[HISS] LuSbSe in I4/mmm (remark: doubtful: differences from other cells or methods may come from unequal k-meshes, smearings or other settings): lowest optical phonon at the zone centre (negative if imaginary) = -131.2 cm⁻¹
[DFT-HSE06] stannite copper cadmium tin selenide in I-42m, -2.4% (100) biaxial strain: volume = 24.3 Å³ per atom; vs experiment: unstrained Cu2CdSnSe4 (I-42m): volume 24.26 Å³/atom (diffraction)
[DFT-r2SCAN] CuInSb2 in Cmmm: lowest optical phonon at the zone centre (negative if imaginary) = 39.38 cm⁻¹
[PET-OMAD-S (machine-learned potential)] Ag4Al3 in Immm: formation energy = -0.11 eV per atom
[rev-vdW-DF2] Rh3Sn in Pm-3m (remark: doubtful: it includes the strain energy of another functional's geometry): formation energy = -0.06 eV per atom
[DFT-r2SCAN] EuInAlGe2 in P3m1: magnetic moment = 1.39 μB per atom
[optB88-vdW] GaInSSe2 in Cc: volume = 26.5 Å³ per atom
[PET-MAD-S 1.6+D3(BJ) (machine-learned potential)] AgCu2PSe4 in I-42m: elastic constant C44 = 22.01 GPa, Poisson's ratio (Hill average) = 0.363, longitudinal speed of sound in a polycrystal = 3.998 km/s, transverse speed of sound in a polycrystal = 1.853 km/s, elastic Debye temperature = 224.0 K